Computed values

PBE0@PBE gives silicon dioxide (space group C2/c, No. 15) a theoretical minimum direct band gap of 8.291 eV. In the lab, SiO2 (P42/mnm) shows an optical gap of 8.75 eV (single crystal, 290 K, optical absorption threshold).
Stillinger-Weber (force field) predicts that Cd$_2$STe (space group P3m1, No. 156) (ε$_{biax}$ = +2% in the (0001) plane) has an E(ε) − E(0) of 6.815 meV atom⁻¹ and a mean biaxial stress (tension positive) of 1.868 GPa.
PET-OMat-S (machine-learned potential) gives Zn2SSe (space group P3m1) a formation energy of -0.75 eV per atom.
DFT (PBE) gives NbRuCa$_2$O$_6$ (space group P4/mmm, No. 123) a volume of 12.5 Å³/atom.
PBE+D3(BJ) predicts that germanium oxide (space group I4$_1$/amd, No. 141) has a theoretical minimum direct band gap of 2.352 eV. Experimentally, GeO2 (rutile, P42/mnm) has a band gap of 4.6 eV.
DFT (PBE) predicts that rock-salt MnO (space group Fm-3m) (remark: not the ground state; doubtful; without LO-TO splitting) has a highest optical phonon frequency at Γ of 277 cm⁻¹. Experimentally, it has a highest zone-centre phonon of 293.6 cm⁻¹ (rhombohedrally distorted rock salt, type-II antiferromagnetic, single crystal, 4.3 K, inelastic neutron scattering).
WC gives a sheet of VNbS4 (+1% uniaxial strain along a shortest lattice vector) an electronic density of states near the Fermi level (within about 0.2 eV) of 0.564 states/eV per atom, a spin polarisation of the electronic states near the Fermi level of -30.24 % and a largest on-site spin moment of 0.881 μB.
PBE+D3(BJ) gives hexagonal caesium cadmium bromide (uniaxial strain ε = +2% along [11$\bar{2}$0]) an E(ε) − E(0) of 1.047 meV atom⁻¹ and a uniaxial normal stress (compression negative) of 0.476 GPa.
PBE+D4 gives Na$_2$Cs$_2$Sb$_2$O$_5$ (space group Cm, No. 8) (ε$_{biax}$ = +2% in the (010) plane) a theoretical minimum direct band gap of 2.835 eV.
optB88-vdW predicts that AlGaN$_2$ (space group Cm, No. 8) (Cm ordered phase, 50% dissimilar pairs) (remark: doubtful: it includes the strain energy of another functional's geometry) has a formation energy of -1.13 eV per atom.
DFT (PBEsol) predicts that a sheet of HfSeTe (+3% biaxial strain in its plane) (remark: doubtful) has an EA of 4.75 eV.
DFT (r2SCAN) predicts that Cd$_2$CaAs$_2$ (space group P$\bar{3}$m1, No. 164) (ε$_{biax}$ = -1.5% in the (0001) plane) (remark: without LO-TO splitting) has a highest optical phonon frequency at Γ of 193 cm⁻¹.
DFT (PBEsol) predicts that Zr2AgC (space group P63/mmc) has a volume of 16.8 Å³/atom.
revPBE gives Zn2Ge (space group Fd-3m) an electronic density of states near the Fermi level (within about 0.2 eV) of 0.353 states/eV per atom.
DFT (PBEsol) gives Sn$_2$PbBaS$_4$ (space group C2/m, No. 12) (ε$_{biax}$ = +0.5% in the (010) plane) a theoretical minimum direct band gap of 0.895 eV.
PBE+D4 gives a freestanding sheet of lithium bromide (under an in-plane biaxial strain of +3.2%) an EA of 1.98 eV.
DFT (PBEsol) gives KBSi2O6 (space group P212121) (at 4.5 GPa) an average electron effective mass of 0.51 m_e.
DFT (PBEsol) predicts that D022 TaAl3 (space group I4/mmm) has an electronic density of states near the Fermi level (within about 0.2 eV) of 0.158 states/eV per atom, an average electron speed at the Fermi level of 3.497 10⁵ m/s, a G$_H$ of 109.6 GPa, a modulus of elasticity (Hill average) of 260.4 GPa, a c$_{11}$ of 260.1 GPa and a c$_{12}$ of 102.6 GPa.
DFT (r2SCAN) gives Lu$_2$La$_2$N$_3$F$_3$ (space group Pm, No. 6) (ε$_{biax}$ = -1% in the (001) plane) a harmonic mean of the directional hole effective masses of 1.122 m_e, an E(ε) − E(0) of 1.955 meV atom⁻¹ and a mean biaxial stress (tension positive) of -1.746 GPa.
PBE+D3(BJ) gives orthorhombic copper germanium selenide a volume of 21.7 Å³/atom. In experiments on Cu2GeSe3 (Cc), the volume is 21.48 Å³/atom (293 K, diffraction).
DFT (PBE) predicts that AlGa3O6 (space group Cm) (-1% uniaxial strain along [001]) has a volume of 10.6 Å³/atom.
DFT-LDA gives MoTiN$_2$ (space group P$\bar{3}$m1, No. 164) a lowest Γ-point phonon frequency excluding acoustic modes (imaginary reported as negative) of 240.4 cm⁻¹.
WC predicts that Nb$_2$NAsO (space group P2/m, No. 10) (under an applied pressure of 6 GPa) has an electronic density of states near the Fermi level (within about 0.2 eV) of 0.497 states/eV per atom.
DFT (PBE) predicts that Zr$_3$HfSe$_8$ (space group R$\bar{3}$m, No. 166) has a formation energy of -1.07 eV per atom.